Computed values

B2 CoAl [Pm-3m] by BEEF-vdW → heat of formation -0.58 eV/atom; vs measured: formation enthalpy = -26.4 kcal/mol (CsCl type)
Co2B [I4/mcm] by HSE06 → cell volume per atom 9.1 Å³ per atom; vs measured: volume = 8.85 Å³/atom (diffraction)
brucite Mg(OH)2 [P-3m1] by PBE0 → highest zone-centre mode frequency (LO/TO splitting included) 3920 1/cm
Ta₄AlC₃ MAX phase by PBE0 → elastic stiffness coefficient c33 386 GPa, elastic stiffness coefficient c44 194 GPa, elastic stiffness coefficient c66 149 GPa
cubic perovskite europium(II) titanate by optB88-vdW → compression modulus 186 GPa; vs measured: bulk modulus = 180.9 GPa (cubic perovskite, powder, 300 K, high-pressure x-ray diffraction)
C15 HfCo₂ [Fd3̄m] by r²SCANh → magnetic moment per atom 0.70 Bohr magnetons per atom
caesium thiocyanate (CsSCN) [Pnma] by LDA → cell volume per atom 23.4 Å³ per atom; vs measured: volume = 26.31 Å³/atom (diffraction)
H-form phosphoric anhydride by B3LYP → computed energy band gap 7.96 eV; vs measured: P4O10 (amorphous): optical gap = 8.6 eV (UV absorption edge)
CrF3 [R-3c] by AM05 → cell volume per atom 12.3 Å³ per atom
A15 V3Ga [Pm-3n] by vdW-DF-cx → site-resolved spin magnetic moment of V 0.00 μ_B
C15 NbCo2 [Fd-3m] by LAK → heat of formation -0.07 eV/atom; vs measured: formation enthalpy = -13.7 kcal/mol, or -0.198 eV/atom (298 K)
O'3-sodium nickel dioxide [C2/m] by PBEsol → a-axis lattice constant 5.380 angstrom, lattice parameter b 2.821 angstrom, unit-cell parameter c 5.524 angstrom, β 111.01 deg; vs measured: a = 5.321, b = 2.844, c = 5.582 Å (powder diffraction, on the paper's own axes)